Calculated properties

Calculations on a (112)-oriented surface of AgCu2Sc2 [No. 139] with r2SCAN yield a surface formation energy of 1.4 J m⁻².

With r2SCAN, we obtain for RuRh2 [R-3m] an E_form of 0.0 eV per atom.

Calculations on S on As's site in Ga2Al7As9 [P3m1] with a hydrogen-like model (on r²SCAN+rVV10's band mass) (remark: a hydrogen-like estimate) yield a HSE06 energy separation between the deepest defect level and the nearest band edge of 0.04 eV and a S donor level below the conduction band minimum (HSE06) of 0.04 eV.

With r²SCAN+rVV10, we obtain for B12Mg [No. 225] an elastic shear modulus of 178 GPa and a Young modulus of 416 GPa.

With r²SCAN+rVV10, we obtain for K6Na6C28H9 [No. 143] an average volume per atom of 13 A^3/atom.

With r2SCAN, we obtain for AlGaHf2 [No. 14] an E_form of -0.5 eV per atom.

With r2SCAN, we obtain for HO3PSn [No. 64] an average volume per atom of 16 A^3/atom. Measurements on HO3PSn (Cc) find a volume of 14.62 Å³/atom (295 K, diffraction).

With DD-r²SCANH with spin-orbit coupling, we obtain for GaO [P63/mmc] a calculated band gap of 2.7 eV.

Calculations on Cs3S4V [No. 62] with r2SCAN yield an average volume per atom of 35 A^3/atom. As measured, it has a volume of 33.38 Å³/atom (153 K, diffraction).

Calculations on Ba12Ir8KO48Sr3Ta8 [No. 216] with r2SCAN yield an E_form of -2.6 eV per atom.

Calculations on Ge3Mn2O18Sr6Ti [No. 164] with HSE06 yield a calculated minimum direct band gap of 2.84 eV.

Calculations on Y2Os3Ir [R-3m] with r2SCAN yield an elastic shear modulus of 59 GPa and a Young modulus of 162 GPa.